At the r2SCAN level, PtWSe4 (space group P2/m) shows a computed energy gap of 0.00 eV.

At the HSE06@PBE level, HfO2 (space group P42/nmc) (biaxially strained by -1.5% in the (001) plane, cell otherwise fixed) shows a computed energy gap of 6.41 eV. Experimentally, HfO2 (phase not stated) has a band gap of 5.6 eV (approximate, gate dielectric).

At the PBE0@PBE level, SiO2 (space group C2) ([100]–[010] shear strain: +2.4%) shows a computed energy gap of 8.31 eV. Measurements on unstrained SiO2 (amorphous) find a band gap of 8.9 eV (approximate).

According to PBE0, GeSi3O8 (space group Cmmm) has a computed energy gap of 6.75 eV.

At the HSE06@PBE level, In3Ga2AlP6 (space group Cm) (+0.75% equibiaxial strain in (001)) shows a computed energy gap of 1.91 eV.

According to HSE06, In4Ga4P5As3 (space group Cm) (under uniaxial strain of +0.8% in the [010] direction) has a computed energy gap of 1.05 eV.

At the PBEsol level, alpha-CuInSe2 ([100]–[001] shear strain: +0.75%) shows a computed energy gap of 0.00 eV. When unstrained CuInSe2 (chalcopyrite, I-42d) is measured, the band gap is 1.05 eV (direct).

According to HSE06, hexagonal LaBr3 (space group P63/m) (-1.2% equibiaxial strain in (0001)) has a computed energy gap of 4.63 eV. As measured, unstrained LaBr3 (P63/m) has a band gap of 5.9 eV.

According to r2SCAN, Pb2ZrTiO6 (space group Pmm2) has a computed energy gap of 2.69 eV.

At the r2SCAN level, Lu2O3 (space group R-3c) shows a computed energy gap of 4.58 eV. As measured, Lu2O3 (Ia-3) has a band gap of 5.5 eV (optical edge).

At the PBE0@PBE level, cubic Cs2AgInCl6 (+1.5% equibiaxial strain in (001)) shows a computed energy gap of 2.93 eV.

According to HSE06@PBE, ZrSi3O8 (space group R3m) (P = 1 GPa) has a computed energy gap of 6.14 eV.

According to RPBE, tetragonal perovskite PbTiO3 has a computed energy gap of 2.02 eV.

At the PBEsol level, NbMoN2 (space group P-3m1) (-3% equibiaxial strain in (0001)) shows a computed energy gap of 0.00 eV.

According to LDA, Ba2PbHf3O9 (space group P4/mmm) (at 4 GPa) has a computed energy gap of 3.35 eV.

According to mBJ, Sr3HfTi2O9 (space group P-3m1) has a computed energy gap of 3.34 eV.

At the PBEsol level, Al4HfZrC5 (space group R3m) (+1.5% equibiaxial strain in (0001)) shows a computed energy gap of 0.00 eV.

At the HSE06 level, WSe3 (space group P4/nmm) shows a computed energy gap of 0.00 eV.

At the GW (G0W0 from PBE) level, Al4AsPSb2 (space group Pm) (P = 4.5 GPa) shows a computed energy gap of 1.11 eV.

At the PW91 level, Bi6Te5Se (space group P3m1) (+2% uniaxial strain along [1-100]) (remark: doubtful: the gap is so narrow that the bands may be crossed or inverted) shows a computed energy gap of 0.02 eV.

According to GW (G0W0 from PBE), zinc-blende GaAs (space group F-43m) has a computed energy gap of 1.58 eV. Measurements on it find a band gap of 1.43 eV (zincblende).

At the LDA level, CaB6 (space group Pm-3m) (at the lattice parameters of BaB6) shows a computed energy gap of 0.00 eV. In experiments on unstrained CaB6 (Pm-3m), the band gap is 1.0 eV.

At the PW91 level, LiMg2Ag (space group Fm-3m) (+1.5% strain along [111], no Poisson relaxation) shows a computed energy gap of 0.00 eV.

At the LDA level, Hg4SnGeSe8 (space group C2) (under uniaxial strain of +1.2% in the [010] direction) shows a computed energy gap of 0.21 eV.